trigonal Ca$_{2}$NH in P$\bar{3}$m1, #164 was studied in r2SCAN meta-GGA, where its theoretical lowest direct bandgap equals 2.100 eV.

Within DFT (PBE), RhCu in P-6m2 (remark: doubtful) is found to have a DOS near E$_{F}$ (about ±0.2 eV) of 1.276 states/eV per atom, a spin polarization P close to the Fermi level of -30.05 % and a largest atomic spin magnetic moment of 0.448 μB.

Within DFT (PBEsol), Mg2Zn3S4Se in R3m is found to have an electron band mass of 0.18 m_e.

Experimentally, GaN (P63mc) has a C44 of 105 GPa (wurtzite), a Poisson's ratio of 0.183 (298 K), a Vickers hardness of 12 GPa, a longitudinal speed of sound of 7.799 km/s (single crystal, average of measured single-crystal elastic constants), a transverse speed of sound of 4.44 km/s (from the single-crystal elastic constants) and a Debye temperature of 608 K. Within PET-MAD-S 1.6 (machine-learned potential), wurtzite GaN is found to have a single-crystal elastic constant C44 of 93.65 GPa, a VRH Poisson's ratio of 0.257, a theoretical Vickers hardness (H$_{v}$, empirical model) of 16.52 GPa, a longitudinal wave velocity of the polycrystalline aggregate of 7.398 km s⁻¹, a v$_{t}$ (polycrystal) of 4.231 km s⁻¹ and a Debye temperature from elastic constants of 622.4 K.